DFT results

Compound; Symmetry; System; Theory; Remark; top zone-centre optical mode [cm^-1]; expt.
Ta4Pd5Au; Cmmm; -; PET-OMat-S (machine-learned potential); without LO-TO splitting; 192; -
thortveitite-type indium pyrosilicate; -; [001] axis strained uniaxially by -1%; DFT (PBEsol); without LO-TO splitting; 1127; unstrained In2Si2O7 (C2/m): highest zone-centre phonon 1175 cm⁻¹ (infrared spectroscopy)
indium(II) sulfide (InS); C2/m; -; HSE06+D3(BJ); without LO-TO splitting; 323; InS (Pnnm): highest zone-centre phonon 317.6 cm⁻¹ (single crystal, 300 K, Raman scattering)
manganese(II) hexafluorotitanate (MnTiF6); Fm-3m; [111] axis strained uniaxially by +1%; HSE06 hybrid DFT; without LO-TO splitting; 661; -
RbBrF; I4/mmm; fixed RbIF cell; r2SCAN meta-GGA; without LO-TO splitting; 256; -
ScIrCoIn; F-43m; -; DFT (PBEsol); without LO-TO splitting; 254; -
Ru4Zn3NiP4; P-43m; -; HSE06 hybrid DFT; without LO-TO splitting; 393; -
NbReSeTe3; P3m1; -; r²SCAN+rVV10; without LO-TO splitting; 278; -